Compound; Symmetry; Case; Functional; Result; lab value
TaTi₂HfN₄; P2/m; -; PET-OMat-S (machine-learned potential); min. optical phonon freq. at Γ (imag. as negative) 41.10 cm⁻¹; -
ordered Hf₀.₅Ti₀.₅F₄; P2; -; SevenNet-l3i5+D3(BJ) (machine-learned potential); min. optical phonon freq. at Γ (imag. as negative) 52.29 cm⁻¹; -
Al₃PAs₂; Imm2; +2% [010] uniaxial strain, lateral dimensions fixed; PBEsol; min. optical phonon freq. at Γ (imag. as negative) 94.56 cm⁻¹; -
fluorite-type CoSi2; Fm-3m; +1.2% biaxial strain in the (001) plane; r2SCAN; min. optical phonon freq. at Γ (imag. as negative) 323.9 cm⁻¹; -
CdI2-type hafnium diselenide; -; +3% biaxial (0001) strain at constant perpendicular cell length; PBE+D3(BJ); min. optical phonon freq. at Γ (imag. as negative) 93.58 cm⁻¹; -
aluminium niobate (AlNbO₄); Pbcn; ε_biax = -1.2% in the (001) plane; r2SCAN; "min. optical phonon freq. at Γ (imag. as negative) 93.24 cm⁻¹; mean high-frequency relative permittivity 5.017; mean long-wavelength refractive index 2.240"; -
TiPBr; P-6m2; ε_biax = +1.5% in the (0001) plane; rVV10; min. optical phonon freq. at Γ (imag. as negative) 13.72 cm⁻¹; -
germanium monotelluride (GeTe); -; ultrathin sheet; LDA; min. optical phonon freq. at Γ (imag. as negative) 60.24 cm⁻¹; -
AlZrB₄; Pmmm; +2% biaxial (001) strain at constant perpendicular cell length; PET-MAD-S 1.6 (machine-learned potential); min. optical phonon freq. at Γ (imag. as negative) 122.5 cm⁻¹; -
W₅TaCN₅; P3m1; -; PET-OMAD-S (machine-learned potential); min. optical phonon freq. at Γ (imag. as negative) 36.74 cm⁻¹; -
Li4Mg2SiSn; Cmm2; -; MACE-MPA-0 (machine-learned potential); min. optical phonon freq. at Γ (imag. as negative) 57.41 cm⁻¹; -
InAuTe₂; R-3m; -; PBE; min. optical phonon freq. at Γ (imag. as negative) 42.93 cm⁻¹; -
ScInSi2O7; C2; -; r2SCAN; min. optical phonon freq. at Γ (imag. as negative) 135.5 cm⁻¹; -
β-molybdenum digermanide; I4/mmm; ε_biax = -0.5% in the (001) plane; PBEsol; min. optical phonon freq. at Γ (imag. as negative) 195.8 cm⁻¹; -
sulvanite copper tantalum sulfide; -; -; PBE; "min. optical phonon freq. at Γ (imag. as negative) 89.34 cm⁻¹; mean high-frequency relative permittivity 5.962; mean long-wavelength refractive index 2.442; refractive index difference ne − no 0.000"; Cu3TaS4 (P-43m): refractive index = 2.45 (film, at 477 nm, optical interference fringes)
ordered HfGe₀.₅Si₀.₅O₄; I-4; -; PBE; min. optical phonon freq. at Γ (imag. as negative) 134.9 cm⁻¹; -